Calculated properties

crystal  space group  functional  formation energy [eV atom⁻¹]  expt.
Mn₁₆MoSi₁₅O₄₈  No. 1  r²SCAN+U  -2.65  -
Ga₂SiS  No. 122  rev-vdW-DF2  -0.28  -
Pr15LuI16O80  C2  r2SCAN  -1.56  -
CaZnPb  No. 194  r2SCAN  -0.45  -
Hg2SiO4  Pbcn  r²SCAN+D4  -1.53  -
alpha-SnSe  -  rev-vdW-DF2  -0.47  formation enthalpy -88.7 kJ/mol (298.15 K)
LiMn₂O₄  No. 141  r2SCAN  -2.13  LiMn2O4 (Fd-3m): formation enthalpy -1381 kJ/mol (298 K)
NiAuIn₂  No. 164  r²SCAN+rVV10  -0.21  -
corkite (PbFe₃(PO₄)(SO₄)(OH)₆)  -  r²SCAN+U  -1.62  -
Ga₄GeSb₂Te  No. 82  HSE06+D3  -0.19  -
BaPd₃Bi₂  No. 12  r2SCAN  -0.57  -
LaGaSn  No. 63  r²SCAN+rVV10  -0.55  -
Bi₂SnS₄  No. 166  HSE06+D3  -0.40  -
BaIr₂Ga₂  No. 70  r2SCAN  -0.65  -
CsCl-type PrMg  -  r2SCAN  -0.13  formation enthalpy -34.3 kJ/mol
YPdZn  No. 62  r2SCAN  -0.77  -
Pd₄CuGa  No. 65  r2SCAN  -0.40  -
Hf₂Nb₃Si₄  No. 92  r2SCAN  -0.86  -
Rb₁₀O₃Br₄  No. 139  r²SCAN+rVV10  -1.53  -
CaAu₂Cd₅  No. 71  r2SCAN  -0.34  -
Ba8PbSn7O16  P1  r²SCANh  -2.17  -
Ca₃Al₂Ge₃O₁₂ garnet  -  r2SCAN  -2.78  -
Cu₉Au₂Ge  No. 123  r2SCAN  -0.01  -
Mg₃CdS₄  No. 221  r²SCAN+rVV10  -1.44  -